{"formula": "orthorhombic Hg₂MgSTe₂", "sg": "Imm2", "case": "+2% uniaxial strain along [100]", "xc": "DFT-LDA", "remark": "doubtful: the pseudopotential, basis or grid may have caused an error; without LO-TO splitting", "highest optical phonon frequency at Γ [cm^-1]": 360}
{"formula": "orthorhombic ordered VW₀.₅Mo₀.₅Te₄", "sg": "Pmm2", "case": "+1.5% biaxial strain in the (010) plane", "xc": "rev-vdW-DF2", "a-axis lattice constant [Å]": 3.615, "lattice parameter b [Å]": 13.47, "c lattice constant [Å]": 6.269, "ρ [g/cm^3]": 7.633, "mean NN distance [Å]": 2.707, "shortest Te–neighbor distance in the first coordination shell [Å]": 2.695}
{"formula": "trigonal carborundum (SiC)", "sg": "P3m1", "xc": "GGA-PBEsol", "E_f [eV atom⁻¹]": -0.27, "experiment": "SiC (β, cubic, F-43m): formation enthalpy -65.3 kJ/mol (298 K)"}
{"formula": "monoclinic Sc₂GeSiO₇", "sg": "Cm", "case": "+0.8% biaxial strain in the (001) plane", "xc": "PET-OMat-S (machine-learned potential)", "mean atomic volume [Å^3/atom]": 12.4}
{"formula": "Na2LiCo3O6", "sg": "C2/m", "case": "-1.5% biaxial strain in the (001) plane", "xc": "PET-OMat-S (machine-learned potential)", "mean atomic volume [Å^3/atom]": 9.1}
{"formula": "hexagonal Gd₈CoGa₃", "sg": "P6₃mc", "xc": "PBE+U", "E_f [eV atom⁻¹]": -0.33}
{"formula": "C54 titanium disilicide", "case": "+1.5% uniaxial strain along [100]", "xc": "r2SCAN meta-GGA", "computed E_gap [eV]": 0.00, "experiment": "unstrained TiSi2 (Fddd): band gap 0 eV (a metal, no gap)"}
{"formula": "trigonal Na₂LiF₃", "sg": "P3̄m1", "case": "+2% biaxial strain in the (0001) plane", "xc": "PBEsol+D3(BJ)", "energy difference ΔE with respect to the unstrained lattice [meV per atom]": 3.062, "mean in-plane stress σ∥ (positive = tensile) [GPa]": 2.208}